Simulation summary

| crystal | space group | experiment | theory | magnetic moment [μB per atom] |
|---|---|---|---|---|
| Co6MgP4 | P-6m2, No. 187 | - | r2SCAN | 0.18 |
| Au4Mn | I4/m, No. 87 | saturation moment per atom 0.83 μB (Ni4Mo type, 0 K, ordered state) | r2SCAN | 0.87 |
| Ca3NiMnO6 | R-3c | - | r2SCAN+U | 0.09 |
| AlBaCaPt | R3m, No. 160 | - | r2SCAN+rVV10 | 0.18 |
| Cl5FePd | C2/c, No. 15 | - | r2SCAN+U+rVV10 | 0.00 |
| GeMnTe4 | P2/m, No. 10 | - | r2SCAN+rVV10 | 0.48 |
| CrP2Se6 | R3 | - | r2SCAN+rVV10 | 0.22 |
| C10H14Cd2Cl4CuN4O8 | P-1 | - | r2SCAN+rVV10 | 0.02 |
| orthorhombic GdO3Ti | - | saturation moment per atom 1.216 μB (single crystal, 5 K, vibrating-sample magnetometry at 9 T) | r2SCAN+U | 1.20 |
| Ba3BiIr2O9 | C2/c | - | r2SCAN | 0.00 |
| BaCa3Pd | I4mm | - | r2SCAN+rVV10 | 0.08 |
| At2Gd2Ge | P-3m1, No. 164 | - | r2SCAN+rVV10 | 0.00 |
| BrClHPu | R3m, No. 160 | - | r2SCAN+rVV10 | 0.00 |
| Ir6O19Sr4 | I23, No. 197 | - | r2SCAN | 0.00 |
| CoPaTe2 | R3m | - | r2SCAN+rVV10 | 0.00 |
| MnH10C8O12 | P-1, No. 2 | - | r2SCAN+U+rVV10 | 0.16 |